First-principles data

PET-OMat-S (machine-learned potential) gives A15 Nb3Pt (Pm-3n) (at 2 GPa) a volume of 17 Å^3/atom. As measured, Nb3Pt (Pm-3n) at ambient pressure has a volume of 17.16 Å³/atom (diffraction).
DFT-PBEsol gives Na3AgO (Pm-3m, no. 221) (-2.4% biaxial strain parallel to (001)) an E_strain of 5.480 meV per atom and a mean in-plane stress σ∥ (positive = tensile) of -1.822 GPa.
DFT-HSE06 gives CaPbTi2O6 (P4mm, no. 99) a calculated band gap Eg of 3.2 eV.
DFT-r2SCAN gives Ti8C5 (R-3m) (+1.5% biaxial strain in the (0001) plane) a mean density of states in a window of roughly ±0.4 eV centred on EF of 0.472 states/eV per atom, an E_strain of 6.996 meV per atom and a mean in-plane stress σ∥ (positive = tensile) of 6.095 GPa.
HSE06@PBE gives an atomically thin sheet of WSeTe a calculated band gap Eg of 1.7 eV.
PET-MAD-S 1.6 (machine-learned potential) gives BaCd4La (F-43m, no. 216) a G_VRH of 22.88 GPa, a VRH-averaged elastic modulus E of 58.05 GPa, a c11 of 80.34 GPa, a c12 of 22.53 GPa and a c44 of 19.56 GPa.
DFT-r2SCAN predicts that rock-salt YSb (Fm-3m) has a volume of 30 Å^3/atom. In the lab, YSb (Fm-3m) shows a volume of 29.28 Å³/atom (diffraction).
DFT-PBEsol predicts that CdZnSe2 (P3m1, no. 156) has a min. optical phonon freq. at Γ (imag. as negative) of 39.32 cm^-1.
revPBE predicts that Li3PAs2Cl2 (Fmm2, no. 42) (3 GPa) (remark: doubtful) has a mean density of states in a window of roughly ±0.2 eV centred on EF of 0.162 states/eV per atom.
DFT-r2SCAN predicts that SbFeCTe (Pmn21, no. 31) has a magnetic moment of 0.0 μ_B/atom.
PW91 gives CdSiCS (P3m1, no. 156) (ε_[0001] = -1.5%, uniaxial) a calculated minimum vertical band gap of 1.235 eV.
DFT-PBEsol gives Mg3P2 (P-3m1, no. 164) a Debye temperature (elastic) of 445.5 K.
DFT-PBE predicts that an atomically thin sheet of TaS2 (isotropic in-plane strain of +2%) has a WF of 6.0 eV.
rSCAN gives Ga4Al2N3Sb3 (Cm, no. 8) (remark: doubtful: it includes the strain energy of another functional's geometry) a ΔHf of -0.2 eV atom⁻¹.
DFT (LDA) gives an atomically thin sheet of Cd2SSe (remark: doubtful: the gap is so narrow that the bands may be crossed or inverted) a calculated band gap Eg of 0.1 eV.
PET-OMat-S (machine-learned potential) predicts that Mg2AlNbO6 (R3) (R3 order with 77% unlike pairs) has a volume of 10 Å^3/atom.